We ran DFT-r2SCAN on Sr2MgAlIn2 [Cm] (+2.25% uniaxial strain along [010]) and found that its volume is 29.2 Å³ per atom.

We ran DFT-r2SCAN on BaLaNO [R3m] (+1.5% biaxial strain in the (10-10) plane) and found that its volume is 20.3 Å³ per atom.

When NaCuC2 [P4/mmm] (+0.5% uniaxial strain along [100]) is calculated with mBEEF, the volume is 17.4 Å³ per atom.

When ordered Sc0.5In0.25Al0.25N [P4mm] (+1.5% biaxial strain in the (001) plane) is calculated with DFT-r2SCAN, the volume is 11.3 Å³ per atom.

We ran MACE-MPA-0 (machine-learned potential) on Au5Pt3 [P4/mmm] and found that its volume is 17.1 Å³ per atom.

We ran HSE12s on NiSi2 [Fm-3m] and found that its volume is 12.9 Å³ per atom. As measured, it has a volume of 13.17 Å³/atom (diffraction).

When LiBa2AgAs2 [P-6m2] is calculated with DFT (LDA), the volume is 25.8 Å³ per atom.

When ordered InAl0.5Ga0.5NSb [Pm] is calculated with DFT-HSE06, the volume is 22.2 Å³ per atom.

When Cu3P [P6_322] is calculated with MACE-MPA-0 (machine-learned potential), the volume is 14.2 Å³ per atom. Experimentally, Cu3P (P63cm) has a volume of 12.61 Å³/atom (diffraction).

We ran DFT-PBEsol on Pb2SnSSe2 [Imm2] and found that its volume is 26.7 Å³ per atom.

When BaPdGe3 [I4mm] (at 0.5 GPa) is calculated with DFT-r2SCAN, the volume is 21.7 Å³ per atom.

When GaAlInB2N5 [Cm] is calculated with DFT (LDA), the volume is 9.2 Å³ per atom.

We ran DFT-HSE06 on YTaO4 [Cmc21] and found that its volume is 13.2 Å³ per atom. In experiments on YTaO4 (P2/c), the volume is 12.21 Å³/atom (diffraction).

We ran r2SCAN+D3(BJ) on TaNbPt2S6Se2 [Cm] and found that its volume is 19.6 Å³ per atom.

We ran DFT-r2SCAN on CoNi5 [P-6m2] and found that its volume is 10.6 Å³ per atom.

We ran DFT-PBEsol on ordered In0.4Ga0.6P0.8Sb0.2 [R3m] and found that its volume is 23.9 Å³ per atom.

We ran r2SCAN-L on AgCuAl6 [Fm-3m] and found that its volume is 15.6 Å³ per atom.

When ReNi8 [I4/mmm] is calculated with HISS, the volume is 10.7 Å³ per atom.

When AlSbSiS [P3m1] is calculated with HSE06+D3(BJ), the volume is 24.0 Å³ per atom.

We ran PET-OMAD-S (machine-learned potential) on RbTaSI2Cl2 [C2] and found that its volume is 33.9 Å³ per atom.

We ran optB88-vdW on Ti2HfSb [P4/mmm] and found that its volume is 19.5 Å³ per atom.

When Zn3HgSe4 [Amm2] is calculated with Stillinger-Weber (force field), the volume is 26.3 Å³ per atom.

We ran DFT-r2SCAN on BaYbB2O6 [R-3] and found that its volume is 13.9 Å³ per atom.

We ran DFT-r2SCAN on LiAu [P4/nmm] (4 + 4 superlattice) and found that its volume is 17.7 Å³ per atom.

When BaMgAl [I4/mmm] (+1% uniaxial strain along [110]) is calculated with r2SCAN+SOC, the volume is 32.2 Å³ per atom.

When BaSr2Sc4O9 [R-3m] is calculated with SevenNet-0 (machine-learned potential), the volume is 14.4 Å³ per atom.

We ran DFT-HSE06 on CoInO4 [P2_1/c] and found that its volume is 10.3 Å³ per atom.

When Si5C3 [Amm2] (at 4 GPa) is calculated with GFN1-xTB (tight binding), the volume is 12.8 Å³ per atom.

We ran HISS on Ti5Ga [Cmmm] and found that its volume is 16.5 Å³ per atom.

We ran DFT-HSE06 on AgCuBr6 [P312] and found that its volume is 25.8 Å³ per atom.

When AuCuGa2O4 [P-6m2] (at 16 GPa) is calculated with DFT-r2SCAN, the volume is 10.6 Å³ per atom.

We ran mBEEF on Sc2TaRu3Si3 [Amm2] and found that its volume is 14.9 Å³ per atom.